First-principles data

crystal, space group, method, result, experiment
MoSi2-type Zr2Pd, I4/mmm, r2SCAN+rVV10, volume 20 Å^3/atom, volume 19.87 Å³/atom (diffraction)
LiGaGeO4, "P4122, No. 91", r2SCAN+rVV10, highest hole effective mass in any crystal direction 4.86 mₑ; energy separation to the next band at the valence band maximum 0.06 eV; smallest splitting between the lowest and next conduction bands near the conduction band minimum 2.07 eV; smallest energy separation to the next band among states near the valence band maximum 0.00 eV; splitting between the spin-up and spin-down conduction band minima 0.00 eV; splitting between the spin-up and spin-down valence band maxima 0.00 eV, -